Computed values

Compound  Symmetry  Case  Method  Remark  Result  expt.
ordered SnS₀.₅Se₁.₅  Pm  -  DFT-LDA  -  calculated E_gap 0.36 eV  -
ordered CdS₀.₅Te₀.₅  P3m1  biaxial ε∥ = +3%, (0001) plane  DFT (PBEsol)  without LO-TO splitting  highest Γ-point phonon frequency 251 cm⁻¹  -
GaBaCuF₆  P312  -  PET-MAD-S 1.6 (machine-learned potential)  -  G_Hill 9.34 GPa; isotropic Young's modulus in the Voigt–Reuss–Hill (VRH) scheme 26.64 GPa; stiffness matrix element C11 82.51 GPa; stiffness matrix element C12 65.98 GPa; stiffness matrix element C13 46.52 GPa; stiffness matrix element C33 69.11 GPa  -
Ta₃HfN₄  P-6m2  -  MACE-MPA-0 (machine-learned potential)  -  formation enthalpy -1.28 eV/atom  -
karrooite (Ti₂MgO₅)  -  biaxial ε∥ = -1%, (100) plane  PET-OMAD-S (machine-learned potential)  -  volume per atom 11.2 Å³ per atom  unstrained Ti2MgO5 (Cmcm): volume 11.37 Å³/atom (diffraction)
PbCdSeTe  P3m1  -  r²SCAN+rVV10  -  hole conductivity effective mass (directional harmonic mean) 0.523 mₑ  -
marcasite-type RuSb₂  -  -  DFT (PBE)  -  volume per atom 21.9 Å³ per atom  volume 21.05 Å³/atom (diffraction)
CoMo  P4/mmm  -  DFT-LDA  -  density of states within about 0.2 eV of the Fermi energy 0.983 states/eV per atom; spin polarisation near the Fermi level -36.33 %; maximum site-projected spin moment 1.731 μ_B  -